Simulation summary

monoclinic ordered PbS$_{0.5}$Se$_{0.5}$ [P2/m]
functional: LDA
remark: doubtful: the gap is so narrow that the bands may be crossed or inverted
calculated band gap E$_{g}$: 0.13 eV
observed: PbS0.5Se0.5 (alloy, Fm-3m): band gap = 0.33 eV (300 K)

trigonal W$_{2}$Mo$_{2}$S$_{5}$Se$_{3}$ [P3m1], +3.6% biaxial strain in the (0001) plane, other dimensions held
functional: rVV10
energy difference ΔE with respect to the unstrained lattice: 35.61 meV/atom
mean in-plane stress σ$_{∥}$ (positive = tensile): 7.508 GPa

cubic RbBr [F-43m]
functional: GW (G₀W₀@PBE)
calculated band gap E$_{g}$: 6.87 eV
observed: RbBr (rock salt, Fm-3m): band gap = 7.2 eV (mostly low-temperature values)

hexagonal AlAs [P6$_{3}$/mmc]
functional: r2SCAN
near-Fermi-level density of states (DOS, window half-width ≈ 0.2 eV): 0.146 states/eV per atom

monoclinic GaAlO$_{3}$ [Cm]
functional: PBE+D3
remark: doubtful: it includes the strain energy of another functional's geometry
formation energy from the elements: -2.46 eV atom⁻¹

GeSb$_{2}$Te$_{4}$, 2D sheet
functional: r2SCAN
ionization potential: 4.89 eV

tetragonal Sr$_{2}$TiSnO$_{6}$ [I4/m]
functional: WC
calculated band gap E$_{g}$: 3.07 eV

rock-salt SrS, +3% uniaxial strain along [001]
functional: PBEsol
hole effective mass (harmonic mean over directions): 0.507 m0
energy difference ΔE with respect to the unstrained lattice: 7.612 meV/atom
uniaxial tensile stress (negative in compression): 2.896 GPa

NaNbO3 [R3m], +1.5% biaxial strain in the (0001) plane
functional: r2SCAN
energy difference ΔE with respect to the unstrained lattice: 4.830 meV/atom
mean in-plane stress σ$_{∥}$ (positive = tensile): 4.072 GPa

orthorhombic CaMgCuO$_{3}$ [Imm2], at 4 GPa
functional: PBEsol
mean atomic volume: 10.8 Å^3/atom

cubic Mo [Im-3m]
functional: r2SCAN
c$_{44}$: 106.8 GPa
Poisson's ratio (Hill): 0.299
longitudinal sound velocity v$_{l}$ (polycrystalline): 6.619 km/s
transverse wave speed c$_{T}$ in a polycrystalline solid: 3.543 km/s
θ$_{D}$^el: 470.7 K
observed: C44 = 110 GPa (bcc), Poisson's ratio = 0.3 (bcc, polycrystal, from sound speeds), longitudinal speed of sound = 6485 m/s (bcc, polycrystal), transverse speed of sound = 3.35 km/s (polycrystal, 295 K), Debye temperature = 460 K (calorimetric, low-temperature specific heat)

HfSSe, 2D sheet, +0.8% uniaxial strain along a shortest lattice vector
functional: HSE06
calculated band gap E$_{g}$: 1.46 eV